First-principles data

crystal, space group, system, method, remark, calculated bandgap energy [eV], experiment
ε-Au3In, -, -, PBEsol, -, 0.00, -
CsSbO3, Fd-3m, -, HSE06, -, 1.94, -
Sb10Te3, R-3m, -, r2SCAN+D4, -, 0.00, -
In2Ti6Si2O(PO4)12, R-3, -, r²SCAN, -, 3.20, -
Ca6Sn2NF, Fm-3m, -, HSE06, -, 0.61, -
In5P3S3, Cm, -, HSE06, -, 1.76, -
La2SeF4, R-3m, -, HSE06+D3, -, 4.32, -
In2SiO5, C2/c, -, G0W0 with spin-orbit coupling, -, 4.11, -
LiGe2N3, Cmc21, -, HSE06, -, 4.43, "band gap = 3.9 eV (powder, diffuse reflectance)"
Bi, Im-3m, -, r2SCAN+rVV10, -, 0.00, "Bi (phase not stated): band gap = 0.8 eV (monolayer, planar honeycomb bonded to SiC(0001), topologically nontrivial gap)"
R-Nb2O5, C2/m, -, r2SCANh, -, 3.60, Nb2O5 (phase not stated): band gap = 3.4 eV (approximate)
RbPO3, Pnma, -, HSE06+D3, -, 6.85, -
ceria (CeO2), Fm-3m, -, HSE06, -, 3.63, band gap = 3.2 eV (bulk)
LiLaTiO4, P4/nmm, -, HSE06, -, 4.05, -
InMo4O6, P4/mbm, -, r2SCAN+U, -, 0.00, -
Cu2SiS3, Cmc21, -, DD-RSH-CAM with spin-orbit coupling, -, 2.83, Cu2SiS3 (Cc): band gap = 2.56 eV (powder)
Ca2Ta15O32, R-3, -, r²SCAN, -, 0.00, -
MnBrF, Pmmn, -, HSE06, -, 4.36, -
MgHfN2, R-3m, -, DD-r2SCANH with spin-orbit coupling, -, 2.39, -
YBiSe3, R3m, -, HSE06, -, 1.57, -
MgZnS2, Pna21, -, DD-r2SCANH with spin-orbit coupling, -, 4.92, -
stannite-type Cu2ZnSiTe4, -, -, DD-RSH-CAM with spin-orbit coupling, -, 0.95, band gap = 1.47 eV (tetragonal)
Mg2Ga2Te5, P-3m1, start: HSE06, GW (G0W0 from HSE06), -, 1.16, -
CsGaS3, P21/c, -, HSE06, -, 3.64, "band gap = 2.78 eV (powder, optical absorption edge)"
Ir2In3, P-3m1, -, r²SCAN, -, 0.00, -
KLaTe2, R-3m, -, HSEsol, -, 2.13, -
Ag3CdI3, C2/m, -, HSE06, -, 1.04, -
PrMn2Ge2, I4/mmm, -, r²SCAN, 4f levels left out, 0.00, -
hexagonal YGaO3, P63cm, -, an optimally tuned hybrid with spin-orbit coupling, -, 5.51, -
BaGeO3, P63/mmc, -, HSE06, -, 5.57, -
niningerite (MgS), -, -, DD-RSH-CAM, -, 4.45, -
Lu6Mn23, Fm-3m, -, r²SCAN, -, 0.00, -